Calculated properties

Compound; Space group; Case; Method; Remark; Result; experiment
CuPt-ordered Ga0.5Al0.5As; R3m, rhombohedral; -3% uniaxial strain along [0001]; CHGNet 0.3.0 (machine-learned potential); -; average volume per atom 23.5 Å³ per atom; -
In4GaAlN6; Cm, monoclinic; -1.2% uniaxial strain along [100]; GFN1-xTB (tight binding); -; "strain-induced change in total energy 0.681 meV/atom; uniaxial stress σ (positive in tension) -1.172 GPa"; -
SrHfS3; Pm-3m; -; MACE-MPA-0 (machine-learned potential); -; "longitudinal sound velocity vl (polycrystalline) 5.028 km/s; polycrystalline transverse sound velocity 2.764 km/s; Debye temperature (elastic) 315.9 K"; -
4H-C; -; -; DFT-PBEsol; -; Debye temperature (elastic) 2234 K; C (diamond, 3-layer polytype, Fd-3m): Debye temperature 1860 K (calorimetric, fitted where Cm = half of 3R)
Sn3Ge3N8; R-3m; +0.75% biaxial strain in the (0001) plane; DFT-PBEsol; -; electron effective mass m* 0.12 m0; -
ZrPt2Se6; P-3m1, trigonal; -2.4% biaxial strain in the (0001) plane; rev-vdW-DF2; -; out-of-plane strain ε⊥ for the (0001) orientation 2.881 %; -
diamond cubic Si; Fd-3m; -; DFT-PBEsol; without LO-TO splitting; top zone-centre optical mode 508 cm^-1; highest zone-centre phonon 520.9 cm⁻¹ (Raman)
Cu2ZnSnS4; I-4; -; DFT-PBE; -; min. optical phonon freq. at Γ (imag. as negative) 75.03 cm^-1; -